Computed values

- titanite-type CaSi2O5 in C2/c: DFT-r2SCAN orientation-averaged shear modulus G 76.6 GPa, Young's modulus of a randomly oriented polycrystal 201 GPa, orientation-averaged Poisson's ratio 0.315, c11 276 GPa, c12 92.0 GPa, c13 95.8 GPa
- FePb4Sb6S14 in P21/c: r²SCAN0 orientation-averaged shear modulus G 13.9 GPa, Young's modulus of a randomly oriented polycrystal 35.5 GPa, orientation-averaged Poisson's ratio 0.280, c11 35.4 GPa, c12 15.5 GPa, c13 26.0 GPa
- MnV2O4 in Fd-3m: BEEF-vdW orientation-averaged shear modulus G 29.4 GPa, Young's modulus of a randomly oriented polycrystal 83.1 GPa, orientation-averaged Poisson's ratio 0.413, c11 182 GPa, c12 149 GPa, c13 149 GPa
- zinc-blende GaSb in F-43m: vdW-DF-cx orientation-averaged shear modulus G 30.0 GPa, Young's modulus of a randomly oriented polycrystal 74.9 GPa, orientation-averaged Poisson's ratio 0.250, c11 77.7 GPa, c12 36.1 GPa, c13 36.1 GPa [expt.: shear modulus 35.4 GPa (zincblende, isotropic polycrystal average), Young's modulus 76 GPa (cubic, 298 K), Poisson's ratio 0.248 (isotropic average of measured elastic constants), C11 88.49 GPa (zincblende, single crystal, 298 K), C12 40.33 GPa (cubic, single crystal, 298 K)]
- α-manganese orthosilicate: r²SCAN+D4 orientation-averaged shear modulus G 51.7 GPa, Young's modulus of a randomly oriented polycrystal 137 GPa, orientation-averaged Poisson's ratio 0.328, c11 165 GPa, c12 96.7 GPa, c13 90.2 GPa [expt.: shear modulus 54.6 GPa (olivine, single crystal, 298 K, Hill average of single-crystal constants, resonance), Poisson's ratio 0.314 (olivine, single crystal, 298 K, Hill average of single-crystal constants, resonance)]
- rock-salt ytterbium monosulfide in Fm-3m: MS2 orientation-averaged shear modulus G 57.8 GPa, Young's modulus of a randomly oriented polycrystal 138 GPa, orientation-averaged Poisson's ratio 0.195, c11 199 GPa, c12 13.7 GPa, c13 13.7 GPa
- α-cesium chloride: BEEF-vdW orientation-averaged shear modulus G 6.67 GPa, Young's modulus of a randomly oriented polycrystal 17.1 GPa, orientation-averaged Poisson's ratio 0.278, c11 30.8 GPa, c12 3.8 GPa, c13 3.8 GPa [expt.: shear modulus 10.14 GPa (CsCl type, 286 K, Hill average from single-crystal constants, ultrasonic pulse), Young's modulus 25 GPa (cubic, 293 K, polycrystal average from single-crystal data), Poisson's ratio 0.264 (isotropic value compiled from measured elastic data), C11 36.44 GPa (single crystal, 298 K), C12 8.89 GPa (single crystal, 300 K)]
- CsCl-type iron monoaluminide: vdW-DF-cx orientation-averaged shear modulus G 107 GPa, Young's modulus of a randomly oriented polycrystal 270 GPa, orientation-averaged Poisson's ratio 0.260, c11 275 GPa, c12 144 GPa, c13 144 GPa [expt.: Young's modulus 263 GPa (ordered bcc)]